Simulation summary

NiAs-type ScTe in P6_3/mmc, +2.4% uniaxial strain along [0001] by r²SCAN (remark: without LO-TO splitting) → highest optical phonon frequency at Γ 207 cm-1
In2AlAs2Sb in I-4m2 by MACE-MPA-0 (machine-learned potential) (remark: without LO-TO splitting) → highest optical phonon frequency at Γ 308 cm-1
CuPt in P-6m2 by PET-OMat-S (machine-learned potential) (remark: without LO-TO splitting) → highest optical phonon frequency at Γ 229 cm-1
rutile RhO2, on the lattice of IrO2 by GGA-PBEsol (remark: doubtful; without LO-TO splitting) → highest optical phonon frequency at Γ 705 cm-1
ZrW2 in Fd-3m by r²SCAN (remark: without LO-TO splitting) → highest optical phonon frequency at Γ 257 cm-1
rock-salt KCl in Fm-3m, at 4 GPa by PET-OMAD-S (machine-learned potential) (remark: without LO-TO splitting) → highest optical phonon frequency at Γ 192 cm-1; vs measured: KCl (Fm-3m) at ambient pressure: highest zone-centre phonon 145.4 cm⁻¹
ordered Mg0.5Zn0.5O in R3m, -0.75% biaxial strain in the (0001) plane by GGA-PBEsol (remark: without LO-TO splitting) → highest optical phonon frequency at Γ 548 cm-1
AlB2-type HfB2, at 10 GPa by GGA-PBEsol (remark: without LO-TO splitting) → highest optical phonon frequency at Γ 860 cm-1
half-Heusler VFeSb, at 2 GPa by GGA-PBEsol (remark: without LO-TO splitting) → highest optical phonon frequency at Γ 289 cm-1
hcp Re, -1.2% biaxial strain in the (0001) plane by EAM (force field) (remark: without LO-TO splitting) → highest optical phonon frequency at Γ 249 cm-1
MgAgSn in F-43m by PET-OMAD-S (machine-learned potential) (remark: without LO-TO splitting) → highest optical phonon frequency at Γ 196 cm-1
rock-salt NaF in Fm-3m by GGA-PBEsol (remark: without LO-TO splitting) → highest optical phonon frequency at Γ 243 cm-1; vs measured: highest zone-centre phonon 250.5 cm⁻¹
TaCuNiAl in P4mm by SevenNet-0 (machine-learned potential) (remark: doubtful: it relaxed to a cell whose proportions differ from the given one's by over 8%; without LO-TO splitting) → highest optical phonon frequency at Γ 314 cm-1
theta-TaN in P-6m2, +1.5% uniaxial strain along [1-100] by PET-OMat-S (machine-learned potential) (remark: without LO-TO splitting) → highest optical phonon frequency at Γ 523 cm-1
CdBi2O6 in P-31m by GGA-PBEsol (remark: without LO-TO splitting) → highest optical phonon frequency at Γ 549 cm-1
Al2NP in P3m1 by GGA-PBEsol (remark: without LO-TO splitting) → highest optical phonon frequency at Γ 644 cm-1